Calculated properties

- Heusler Cu2TiAl: r2SCAN (remark: metallic, and in good metals electrons carry most of the heat) electron thermal conductivity k_e at 300 K (WF law) 47 W m-1 K-1, B/G 2.24, v_l 6.18 km/s, shear-wave speed c_s 3.27 km/s, average speed of sound 3.65 km/s, Debye temperature (Θ_D) 458 K, minimum phonon thermal conductivity 1.3 W m-1 K-1
- Fe6O7F5 (C2): r2SCAN+U heat of formation -2.0 eV atom⁻¹
- SrAg11Zn (C2/m): r2SCAN closest Ag–Zn contact distance 2.64 Å, nearest-neighbour Ag–Ag distance 2.72 Å, closest Sr–Ag contact distance 3.38 Å
- Rb2Y2HfS6 (C2/m): r2SCAN+rVV10 average electron effective mass 0.71 m_0
- CsMn(CN)3 (Fm-3m): r2SCAN cell volume per atom 16 Å³/atom [observed: volume 18.64 Å³/atom (293 K, diffraction)]
- Cs2PuI2Cl2 (I4/mmm): r2SCAN+rVV10 absolute local spin moment on Pu including SOC 5.19 μB, total spin magnetic moment with spin-orbit coupling 5.86 μB per formula unit
- CuGa5Se8 (P-42m): r2SCAN barycentre of the filled part of the Se 4p band referenced to the valence band edge E_v -3.37 eV
- MnAu3Al2 (Cmmm): r2SCAN plasma energy 4.91 eV, root-mean-square Fermi velocity 7.16 ×10⁵ m/s, figure of merit ρ_0λ 16.2 ×10⁻¹⁶ Ω m², minimum unscreened plasma frequency 4.02 eV, ħω_p (max) 6.29 eV, best-axis ρλ 10.6 ×10⁻¹⁶ Ω m²
- Sr2SnO2Se2 (C2/m): r2SCAN splitting of the top two valence bands 0.47 eV
- C14H15FO3S (P-1): r2SCAN+rVV10 splitting of the top two valence bands 0.01 eV
- IrPtGe4 (I41/amd): r2SCAN worst-axis resistivity scaling figure of merit ρ_0 × λ 20.6 ×10⁻¹⁶ Ω m²
- Tl2DyBiS4 (P2/m): r2SCAN+rVV10 shifted to the HSE06 gap index of refraction at 14° to the a-axis for a wavelength of 589 nm 3.48, refractive index at 589 nm for light polarized along b 3.58, n at 589 nm along the indicatrix axis 31° from the crystallographic c axis 3.71